{"formula": "Rb2KRuF6", "sg": "Fm-3m, cubic", "xc": "TPSS", "near-E_F spin polarization [%]": -100, "maximum site-projected spin moment [μB]": 0.820}
{"formula": "VNi3Se4", "sg": "Imm2, orthorhombic", "xc": "r²SCAN", "near-E_F spin polarization [%]": 8.16, "maximum site-projected spin moment [μB]": 1.612}
{"formula": "CoPt7", "sg": "Fm-3m, cubic", "case": "+2% biaxial strain in the (001) plane", "xc": "r²SCAN", "near-E_F spin polarization [%]": -16.75, "maximum site-projected spin moment [μB]": 2.376, "M_orb for the most magnetic atomic species [μB]": 0.051, "strain energy E_s [meV atom⁻¹]": 10.05, "half-trace of the in-plane stress tensor (compression negative) [GPa]": 5.150}
{"formula": "Cu3P2O8", "sg": "P-1", "xc": "GGA-PBEsol", "remark": "not the ground state", "near-E_F spin polarization [%]": -6.52, "isotropic shear modulus μ (Hill approximation) [GPa]": 40.63, "Young's modulus E in the Hill approximation [GPa]": 100.3, "maximum site-projected spin moment [μB]": 0.623, "ν_H": 0.235, "longitudinal wave speed c_L in a polycrystal [km s⁻¹]": 5.147, "lab value": "ordered moment = 0.68 μB (for Cu)"}
{"formula": "MnFe6Ge", "sg": "P-6m2", "case": "+3.6% uniaxial strain along [11-20]", "xc": "r²SCAN", "near-E_F spin polarization [%]": -44.16, "maximum site-projected spin moment [μB]": 3.308, "strain energy E_s [meV atom⁻¹]": -73.25, "σ (uniaxial, tension positive) [GPa]": -4.341}
{"formula": "Ba2Ti2O5", "sg": "Pmmm, orthorhombic", "xc": "GGA-PBEsol", "remark": "doubtful", "near-E_F spin polarization [%]": 16.96}
{"formula": "MnWP2", "sg": "P6_3/mmc, hexagonal", "xc": "GGA-PBEsol", "remark": "doubtful", "near-E_F spin polarization [%]": -10.70}
{"formula": "Zr4VO3N2", "sg": "R-3m, rhombohedral", "xc": "GGA-PBEsol", "remark": "doubtful", "near-E_F spin polarization [%]": -10.46, "maximum site-projected spin moment [μB]": 1.894}
{"formula": "MoSn2S2Se4", "sg": "C2/m, monoclinic", "xc": "LAK", "remark": "doubtful", "near-E_F spin polarization [%]": 86.85}
{"formula": "PbCuPt2O6", "sg": "Cmmm", "case": "on the lattice of PbPdPt2O6", "xc": "GGA-PBEsol", "near-E_F spin polarization [%]": -29.63, "maximum site-projected spin moment [μB]": 0.250}
{"formula": "Ce2STeH2", "sg": "P-3m1", "xc": "GGA-PBEsol", "near-E_F spin polarization [%]": 88.39, "maximum site-projected spin moment [μB]": 0.801}
{"formula": "LuVF6", "sg": "Fm-3m, cubic", "xc": "TPSS", "near-E_F spin polarization [%]": 100, "maximum site-projected spin moment [μB]": 1.837}
{"formula": "ErCoC", "sg": "P42/mmc", "case": "-0.8% uniaxial strain along [100]", "xc": "GGA-PBEsol", "near-E_F spin polarization [%]": -75.36, "maximum site-projected spin moment [μB]": 2.673, "σ (uniaxial, tension positive) [GPa]": -2.809}
{"formula": "VO2 (vanadium dioxide)", "sg": "Cmcm, orthorhombic", "case": "+1.5% biaxial strain in the (001) plane", "xc": "r²SCAN", "near-E_F spin polarization [%]": 99.52, "maximum site-projected spin moment [μB]": 1.731}
{"formula": "NbCu7", "sg": "Fm-3m, cubic", "case": "-0.8% biaxial strain in the (001) plane", "xc": "r²SCAN", "near-E_F spin polarization [%]": 37.02}
{"formula": "EuCa6", "sg": "R-3, rhombohedral", "xc": "GGA-PBEsol", "near-E_F spin polarization [%]": 9.68, "maximum site-projected spin moment [μB]": 7.122}